Simulation summary

BaMn3S4 (space group P2, #3) | r2SCAN | bipolar splitting: 0.32 eV
NdP (space group Fm-3m) | r²SCAN+rVV10 | formation energy: -1.80 eV per atom
BiMn6O8(PO4) (space group F-43m, #216) | r2SCAN | largest atomic moment: 3.64 μB | magnetisation: 1.34 T | size of the spin polarisation at Fermi level: 100 % | lead of parallel spins over the best other order: 7 meV per magnetic atom
AgAuSe (space group Pbcm, #57) | HSE06 | calculated band gap: 1.44 eV
layered LiFeO2 | r²SCAN+U | formation energy: -1.38 eV per atom; vs expt.: LiFeO2 (alloy, Fm-3m): formation enthalpy = -750.7 kJ/mol, or -1.945 eV/atom (solution calorimetry)
Rb2SF6 (space group Pc) | diffusion Monte Carlo on cohesion (with LDA's fixed nodes, against r²SCAN) | correction by diffusion Monte Carlo to the cohesive energy: -0.15 eV per atom
α-PbF2 | DD-r²SCANH with spin-orbit coupling | excess of the least direct gap over the band gap by DD-r2SCANH: 0.27 eV
NaFe3N (space group P4mm, #99) | r2SCAN | volume: 12.2 Å³ per atom